First-principles data

Compound; Symmetry; System; experiment; Theory; Remark; Result
NbTiC; P3m1, trigonal; -; -; GGA-PBEsol; without LO-TO splitting; highest zone-center phonon frequency 633 cm-1
AlTi3C; Pm-3m, cubic; -2.25% biaxial strain in the (001) plane, other dimensions held; -; r2SCAN meta-GGA; -; "resistivity times mean free path, ρλ (along c) 13.86 10⁻¹⁶ Ω m²; energy relative to the unstrained cell 20.05 meV/atom; mean in-plane stress, positive in tension -10.44 GPa"
CrC2; P6222, hexagonal; -; -; GGA-PBEsol; -; volume 7.0 Å³/atom
InPd; Pm-3m, cubic; -; band gap = 0 eV (B2, a metal, no gap); rVV10; -; theoretical band gap 0.00 eV
ScKO2; R-3m, rhombohedral; -; -; HSE06 hybrid DFT; -; theoretical smallest direct gap 5.904 eV
perovskite KVF3; Pm-3m; -; -; HSE06 hybrid DFT; not the ground state; largest spin moment on one atom 2.708 μB
In4Sr; I4/mmm, tetragonal; -; -; GGA-PBE; -; volume 30.8 Å³/atom
ZnLa; Pm-3m, cubic; -; -; GGA-PBEsol; -; "elastic constant C44 39.79 GPa; Poisson's ratio (Hill average) 0.281; longitudinal speed of sound in a polycrystal 3.642 km/s; transverse speed of sound in a polycrystal 2.008 km/s; elastic Debye temperature 227.6 K"
WVSi4; Cmmm, orthorhombic; -; -; PET-OMat-S (machine-learned potential); -; volume 13.3 Å³/atom
smithsonite (zinc carbonate); -; -; -; r2SCAN meta-GGA; -; theoretical smallest direct gap 5.259 eV
MoTiN; P3m1, trigonal; -; -; r2SCAN meta-GGA; -; theoretical band gap 0.00 eV
InGa2AlP4; P-4m2; -; -; PET-OMAD-S (machine-learned potential); -; "shear modulus (Hill average) 38.15 GPa; Young's modulus (Hill average) 97.91 GPa; elastic constant C11 134.5 GPa; elastic constant C12 32.27 GPa; elastic constant C13 58.26 GPa; elastic constant C33 110.7 GPa"
AlYN2; P3m1, trigonal; -1% biaxial strain in the (0001) plane; -; rSCAN; -; theoretical smallest direct gap 3.126 eV
half-Heusler NiHfSi; -; at 2 GPa; -; PET-OMat-S (machine-learned potential); -; volume 15.8 Å³/atom
wurtzite zinc sulphide; P63mc, hexagonal; -1% uniaxial strain along [0001]; "unstrained ZnS (F-43m): thermal conductivity = 27 W/(m K) (m-ZnS grade); unstrained ZnS (wurtzite, P63mc): thermal conductivity = 27 W/(m K) (in the basal plane); unstrained ZnS (zincblende, F-43m): thermal conductivity = 26.4 W/(m K) (273 K, mineral)"; PET-OMat-S (machine-learned potential); -; "mean lattice thermal conductivity at 300 K 32.91 W/(m K); lattice thermal conductivity across the c axis at 300 K 32.88 W/(m K); lattice thermal conductivity along the c axis at 300 K 32.97 W/(m K); mean lattice thermal conductivity at 300 K with a single isotope of each element 36.45 W/(m K)"
half-Heusler NiTiSi; -; -; -; SCAN; -; formation energy -0.85 eV/atom
LiKSe; P4/nmm, tetragonal; -; -; HSE06 hybrid DFT; -; theoretical smallest direct gap 3.542 eV
NbW3; Pm-3m, cubic; -; -; revPBE; -; "density of states within about 0.2 eV of the Fermi level 1.491 states/eV per atom; mean Fermi velocity 3.388 10⁵ m/s"
MgAgAs-type PtLuSb; -; -; -; HSE03; -; theoretical band gap 0.44 eV
hexagonal nickel(II) telluride; -; -; volume = 18.15 Å³/atom (diffraction); GGA-PBE; -; volume 19.0 Å³/atom
zinc-blende beryllium telluride; -; at 2 GPa; "BeTe (F-43m) at ambient pressure: density = 5.09 g/cm³; BeTe (sphalerite, F-43m) at ambient pressure: a = 5.626 Å (298 K)"; GGA-PBEsol; -; "lattice constant a 5.554 Å; density 5.296 g/cm³; mean distance to the nearest neighbour 2.405 Å; shortest distance from Be to its first shell of neighbours 2.405 Å; longest distance from Be to its first shell of neighbours 2.405 Å; change in volume -3.068 %"
hexagonal tungsten carbide; -; -; resistivity = 20 μΩ cm (298 K); r2SCAN meta-GGA; -; phonon-limited resistivity at 300 K 12.8 μΩ cm
rock-salt BaO; Fm-3m; -; -; GGA-PBEsol; -; volume 20.9 Å³/atom
lead(II) sulfide; Fm-3m, cubic; on the lattice of PbSe; "unstrained PbS (Fm-3m): transverse speed of sound = 2.05 km/s (from the shear modulus and density), Debye temperature = 227 K (200 K, calorimetric); unstrained PbS (NaCl type, Fm-3m): longitudinal speed of sound = 3460 m/s"; GGA-PBE; -; "longitudinal speed of sound in a polycrystal 3.135 km/s; transverse speed of sound in a polycrystal 1.910 km/s; elastic Debye temperature 202.3 K"